With HISS, we obtain for a SnO$_{2}$(001) slab in Pnma (16.9 Å thick film) a VBM depth below vacuum of 10.0 eV. In experiments on SnO2 (rutile, P42/mnm), the ionisation energy is 8.5 eV.